* MnCo7As24 (R-3): r2SCAN meta-GGA energy of formation -0.26 eV/atom
* WSeCl4 (I4): G0W0 with spin-orbit coupling calculated band gap 3.25 eV
* Li24Hf12AsN23 (R3): HSE06 hybrid DFT calculated band gap with spin-orbit coupling 2.39 eV
* LuP2O2N3 (P21/c): r2SCAN meta-GGA energy of formation -1.85 eV/atom
* Hf5ZrN4(011) surface (Pmmm): r2SCAN meta-GGA surface energy 2.16 J/m2
* ThTe4(101) surface (I422): r2SCAN+rVV10 ionization energy 4.99 eV
* BaRuO3 (barium ruthenium trioxide) (P21/m): r2SCAN meta-GGA largest atomic moment 0.69 μB, magnetisation 0.00 T, lead of parallel spins over the best other order -28 meV per magnetic atom; vs measured: BaRuO3 (3C cubic perovskite, Pm-3m): saturation moment per atom = 0.16 μB
* KTaMoO6 (Cc), gap: HSE06, wavelength: 589, thickness: 500: r2SCAN meta-GGA calculated Kane energy of the transition across the least direct gap 0.06 eV